PET-OMat-S (machine-learned potential) predicts that PtPd3Ge4 [Cmc21] has an elastic Debye temperature of 277.9 K.
DFT (PBEsol) predicts that the (10-10) surface of Li3LaBi2 [P-3m1] (16.2 Å film) has a mean distance to the nearest neighbour of 2.868 Å, a distance between the film's outermost nuclei of 15.15 Å and a shortest distance between two atoms of 2.696 Å.
DFT (PBE) predicts that orthorhombic WNbVTaO$_{8}$ [Imm2] (remark: doubtful: it includes the strain energy of another functional's geometry) has a formation energy of -2.41 eV per atom.
RPBE predicts that the (11-20) facet of hexagonal TaNbC$_{2}$ (tantalum niobium carbide) [P-6m2] (t$_{film}$ = 4.5 Å) has a work function of 3.37 eV.
HSE06+D3(BJ)-ATM predicts that tetragonal TiCs$_{2}$BrICl$_{4}$ [I4mm] (remark: doubtful: it includes the strain energy of another functional's geometry) has an energy of mixing from Cs2TiBrI5 and Cs2TiBrCl5 in the I4mm structure of 6.830 meV/atom.
r²SCANh gives TaPO5 [C2/c] a calculated band gap of 4.99 eV.
PET-OMat-S (machine-learned potential) gives the (010) surface of TiNiAl4 [Amm2] (3.9 Å film) a surface energy of 1.41 J/m².
GFN1-xTB (tight binding) predicts that CuAg3I4 [P-43m] has a bulk modulus of 45 GPa.
HSE06 hybrid DFT predicts that the (100) surface of In2NAs [Pmn21] (5.8 Å film) has an ionization energy of 5.64 eV.
SevenNet-0 (machine-learned potential) predicts that the In$_{\mathrm{Sb}}$ defect (site 3 of 3) in monoclinic BiSb$_{3}$S$_{2}$Te$_{4}$ [Cm] (on 1 of 9 sublattice sites) (remark: doubtful: it includes the strain energy of another functional's geometry) has a substitution energy of -0.81 eV.
DFT (PBE) gives the neutral V$_{\mathrm{Ge}}$ defect (site 3 of 15) in trigonal Ge$_{15}$Si [P3m1] (Si-rich limit, 48-atom supercell) a formation energy of 2.30 eV.
DFT-LDA predicts that tetragonal Sr$_{4}$ZrSn$_{3}$O$_{12}$ (strontium zirconium tin oxide) [P4/m] (remark: doubtful: it includes the strain energy of another functional's geometry) has a formation energy of -2.91 eV per atom.
rVV10 predicts that the As$_{\mathrm{Te}}$ defect (site 2 of 3) in trigonal MoVSTe$_{3}$ [P3m1] (on 1 of 12 sublattice sites) has a lattice constant a of 3.495 Å, a lattice constant c of 13.57 Å, a mean distance from the doped site to its 3 nearest neighbours of 2.479 Å and a change in volume per atom of -1.407 %.
DFT (PBEsol) gives the (100) surface of Ni2MnGa [I4/mmm] (3.7 Å film) a surface energy of 2.06 J/m².
MACE-MPA-0 (machine-learned potential) gives the (11-20) surface of CdMgSSe [P3m1] (6.3 Å film) a surface energy of 0.39 J/m².
DFT (PBE) gives the (100) surface of TaW [Cmmm] (9.7 Å film) a work function of 4.00 eV.
r2SCAN meta-GGA predicts that the (0001) facet of hexagonal Pt$_{2}$Si$_{3}$ (platinum silicide) [P6$_{3}$/mmc] (t$_{film}$ = 12.1 Å) has a work function of 4.33 eV.
r²SCAN+rVV10 gives orthorhombic Ta$_{2}$WTiGe$_{4}$Si$_{4}$ [C222] a density of states within about 0.4 eV of the Fermi level of 0.327 states/eV per atom.
PBE+D3 predicts that the (110) facet of chalcopyrite copper gallium selenide (t$_{film}$ = 8.0 Å) has an electron affinity of 4.16 eV. Experimentally, CuGaSe2 (I-42d) has an electron affinity of 4 eV.
PET-MAD-S 1.6 (machine-learned potential) gives monoclinic YSc$_{4}$AlN$_{6}$ (yttrium scandium aluminum nitride) [C2/m] a formation energy of -1.95 eV per atom.
MACE-MPA-0 (machine-learned potential) gives the (110) facet of tetragonal W-Ni compound WNi [P4/mmm] (t$_{film}$ = 11.3 Å) a surface energy of 2.98 J/m².
DFT (PBEsol) gives the (10-10) surface of wurtzite ZnTe [P63mc] (11.1 Å film) an ionization energy of 5.16 eV. Experiment gives ZnTe (F-43m) an ionisation energy of 5.79 eV.
MACE-MPA-0 (machine-learned potential) predicts that the (010) facet of monoclinic Al$_{2}$Ga$_{2}$P$_{3}$As [Cm] (t$_{film}$ = 3.9 Å) has a surface energy of 0.64 J/m².
r2SCAN meta-GGA gives the Cl$_{\mathrm{S}}$ defect (site 2 of 2) in rhombohedral Zn$_{2}$SSe [R3m] (on 1 of 8 sublattice sites) a lattice constant a of 3.946 Å, a lattice constant c of 38.43 Å, a mean distance from the doped site to its 4 nearest neighbours of 2.573 Å and a change in volume per atom of 2.322 %.
PBE+D3(BJ) gives the (001) facet of copper (Cu) (t$_{film}$ = 10.9 Å) a density of states within about 0.2 eV of the Fermi level of 0.340 states/eV per atom.
PET-MAD-S 1.6 (machine-learned potential) predicts that the (010) surface of TaNbP2 [Imm2] (6.7 Å film) has a surface energy of 2.76 J/m².
MACE-MPA-0 (machine-learned potential) gives the neutral Zr$_{\mathrm{Ru}}$ defect in CsCl-type RuZr (Zr-rich limit, 32-atom supercell) a formation energy of 1.12 eV.
r²SCAN+D3(BJ) gives orthorhombic cadmium thiogallate (CdGa$_{2}$S$_{4}$) [Ama2] an electron effective mass of 0.25 electron masses. When CdGa2S4 (I-4) is measured, the electron mass is 0.21 m_e (single crystal, along c, 10 K, analysis of measured exciton spectra).
MACE-MPA-0 (machine-learned potential) predicts that hexagonal Eu-Ag-Au compound EuAg$_{2}$Au$_{3}$ [P6/mmm] has a volume of 21.7 Å³ per atom.
HSE06 hybrid DFT predicts that a sheet of BN [P-6m2] (2 layers) (remark: doubtful) has an ionization energy of 6.68 eV.
DFT (PBE) predicts that hexagonal Li-Ag compound LiAg [P6$_{3}$/mmc] has a formation energy of -0.17 eV per atom.
MACE-MPA-0+D3(BJ) (machine-learned potential) gives the Se$_{\mathrm{Cl}}$ defect in beta-zirconium nitride chloride (on 1 of 8 sublattice sites) a substitution energy of 1.85 eV.